DFT results

[HSE06] orthorhombic MgCu2SiSe4 in Pmn21, no. 31, Sb_Si center, 1/4 substitution: calculated largest eigenvalue gap in the neighborhood of the Fermi level = 0.833 eV, calculated gap between the highest occupied and lowest unoccupied levels = 0.477 eV, total magnetization of the cell = 1 μB, largest atomic spin magnetic moment = 0.140 μB
[evGW@r²SCAN] CaAl2O4 in P21/m: calculated largest eigenvalue gap in the neighborhood of the Fermi level = 8.218 eV, calculated gap between the highest occupied and lowest unoccupied levels = 8.218 eV
[MGGAC] Y3NO3 in R-3m: calculated largest eigenvalue gap in the neighborhood of the Fermi level = 2.831 eV, calculated gap between the highest occupied and lowest unoccupied levels = 2.831 eV
[HSE06] orthorhombic Pb8SSe6Te in Cmmm, no. 65, Sb_Se center (site 2 of 2), 1/12 substitution: calculated largest eigenvalue gap in the neighborhood of the Fermi level = 0.332 eV, calculated gap between the highest occupied and lowest unoccupied levels = 0.000 eV
[AK13] tetragonal CdHg6ZnS8 in P-42m, no. 111: calculated largest eigenvalue gap in the neighborhood of the Fermi level = 1.103 eV, calculated gap between the highest occupied and lowest unoccupied levels = 1.103 eV
[HSE06] MgCdZn6S8 in P-42m, neutral Zn vacancy (site 2 of 3), 32-atom cell (remark: doubtful: the moment doesn't fit the electron count, so bands are partly filled on this k-mesh): calculated largest eigenvalue gap in the neighborhood of the Fermi level = 2.420 eV, calculated gap between the highest occupied and lowest unoccupied levels = 0.000 eV, total magnetization of the cell = 1.734 μB, largest atomic spin magnetic moment = 0.270 μB
[r²SCAN+D3(BJ)] monoclinic BiTe2 in C2/m, no. 12, P_Te center (site 3 of 4), 1/24 substitution: calculated largest eigenvalue gap in the neighborhood of the Fermi level = 0.570 eV, calculated gap between the highest occupied and lowest unoccupied levels = 0.000 eV
[DD-r²SCANH] orthorhombic MgCd3S2Se2 in Fmm2, no. 42, As_S center, 1/8 substitution (remark: doubtful): calculated largest eigenvalue gap in the neighborhood of the Fermi level = 1.236 eV
[r2SCAN] monoclinic Mg2GeSi2O8 in C2/m, no. 12: calculated largest eigenvalue gap in the neighborhood of the Fermi level = 4.100 eV, calculated gap between the highest occupied and lowest unoccupied levels = 4.100 eV
[HSE06] monoclinic Ga5AlSb6 in Pm, no. 6, neutral Ga_Sb center (site 3 of 6), simulation box of 24 atoms: calculated largest eigenvalue gap in the neighborhood of the Fermi level = 0.411 eV, calculated gap between the highest occupied and lowest unoccupied levels = 0.000 eV
[HSE06] scheelite LiYF4: calculated largest eigenvalue gap in the neighborhood of the Fermi level = 10.29 eV, calculated gap between the highest occupied and lowest unoccupied levels = 10.29 eV; vs measured: band gap 10.48 eV
[DD-PBE0] monoclinic LaO2 in C2/m, no. 12, P_O center (5-fold site), 1/36 substitution (remark: doubtful): calculated largest eigenvalue gap in the neighborhood of the Fermi level = 2.270 eV
[r2SCAN] RbKAuSb in Ama2, neutral K vacancy, 32-atom cell: calculated largest eigenvalue gap in the neighborhood of the Fermi level = 1.233 eV, calculated gap between the highest occupied and lowest unoccupied levels = 0.000 eV
[HSE06] orthorhombic CsPdCl3 in Ibam, no. 72, Ga_Pd center, 1/8 substitution: calculated largest eigenvalue gap in the neighborhood of the Fermi level = 1.425 eV, total magnetization of the cell = 1 μB, largest atomic spin magnetic moment = 0.592 μB
[r2SCAN] InGaP2 in R3m: calculated largest eigenvalue gap in the neighborhood of the Fermi level = 1.108 eV, calculated gap between the highest occupied and lowest unoccupied levels = 1.108 eV; vs measured: InGaP2 (phase not stated): band gap 1.8 eV
[r2SCAN] tetragonal AlNbO4 in I41md, no. 109, Hg_Al center, 1/6 substitution: calculated largest eigenvalue gap in the neighborhood of the Fermi level = 2.203 eV
[HSE06] orthorhombic ZnInAlO4 in Cmcm, no. 63, neutral In_Zn center, simulation box of 28 atoms: calculated largest eigenvalue gap in the neighborhood of the Fermi level = 2.878 eV, calculated gap between the highest occupied and lowest unoccupied levels = 0.000 eV
[HSE06] AgCuHgGeS4 in I-4, As substituting for S, 1 in 16: calculated largest eigenvalue gap in the neighborhood of the Fermi level = 0.489 eV, calculated gap between the highest occupied and lowest unoccupied levels = 0.000 eV
[RS-DDH] rhombohedral RbHS in R3m, no. 160, neutral Rb_i center, simulation box of 36 atoms: calculated largest eigenvalue gap in the neighborhood of the Fermi level = 3.784 eV, largest atomic spin magnetic moment = 0.087 μB
[GW (G0W0@r²SCAN)] rhombohedral Cs2Rb2HgBi2 in R-3m, no. 166: calculated largest eigenvalue gap in the neighborhood of the Fermi level = 1.091 eV, calculated gap between the highest occupied and lowest unoccupied levels = 1.091 eV
[RS-DDH] tetragonal Sr2H2BrI in P4mm, no. 99, Te_Br center, 1/4 substitution: calculated largest eigenvalue gap in the neighborhood of the Fermi level = 2.499 eV, calculated gap between the highest occupied and lowest unoccupied levels = 1.812 eV, total magnetization of the cell = 0.999 μB, largest atomic spin magnetic moment = 0.529 μB
[N12] orthorhombic ordered Sc0.75In0.25N in Cmmm, no. 65: calculated largest eigenvalue gap in the neighborhood of the Fermi level = 0.576 eV, calculated gap between the highest occupied and lowest unoccupied levels = 0.576 eV
[PBEsol] orthorhombic K2AuAgO4 in Amm2, no. 38, neutral V_Au center, simulation box of 32 atoms (remark: doubtful): calculated largest eigenvalue gap in the neighborhood of the Fermi level = 0.522 eV
[DD-r²SCANH] rock salt CdS in Fm-3m, no. 225: calculated largest eigenvalue gap in the neighborhood of the Fermi level = 1.489 eV, calculated gap between the highest occupied and lowest unoccupied levels = 1.489 eV; vs measured: CdS (P63mc): band gap 2.58 eV (at 1.3 K)
[LC-ωPBE] monoclinic Cd4HfSnO8 in P2/m, no. 10, neutral V_Cd center (site 2 of 2), simulation box of 28 atoms (remark: doubtful): calculated largest eigenvalue gap in the neighborhood of the Fermi level = 4.683 eV
[vdW-DF2] zinc-blende ZnS in F-43m, Ti substituting for Zn, 1 in 16: calculated largest eigenvalue gap in the neighborhood of the Fermi level = 1.703 eV, calculated gap between the highest occupied and lowest unoccupied levels = 0.000 eV; vs measured: undoped ZnS (β, F-43m): band gap 3.6 eV (0 K)
[TASK] antiperovskite Rb3AuO: calculated largest eigenvalue gap in the neighborhood of the Fermi level = 1.353 eV, calculated gap between the highest occupied and lowest unoccupied levels = 1.353 eV
[HSE12s] thortveitite-type In2Ge2O7 in C2/m: calculated largest eigenvalue gap in the neighborhood of the Fermi level = 4.231 eV, calculated gap between the highest occupied and lowest unoccupied levels = 4.231 eV; vs measured: band gap 4.43 eV
[WC] monoclinic Zn3SSeTe in Pm, no. 6: calculated largest eigenvalue gap in the neighborhood of the Fermi level = 0.818 eV, calculated gap between the highest occupied and lowest unoccupied levels = 0.818 eV
[HSE06+D3(BJ)] triclinic In5Ga3Se4S4 in P1, no. 1, Br_Se center (site 2 of 4), 1/8 substitution: calculated largest eigenvalue gap in the neighborhood of the Fermi level = 1.002 eV, calculated gap between the highest occupied and lowest unoccupied levels = 0.000 eV
[r2SCAN] HfTiS4, sheet: calculated largest eigenvalue gap in the neighborhood of the Fermi level = 0.748 eV, calculated gap between the highest occupied and lowest unoccupied levels = 0.748 eV
[HISS] orthorhombic AgCNS in Pnnm, Ti substituting for Ag, 1 in 8 (remark: doubtful): calculated largest eigenvalue gap in the neighborhood of the Fermi level = 2.240 eV; vs measured: AgCNS (C2/c): band gap 3.4 eV (powder, nanostructure, diffuse reflectance)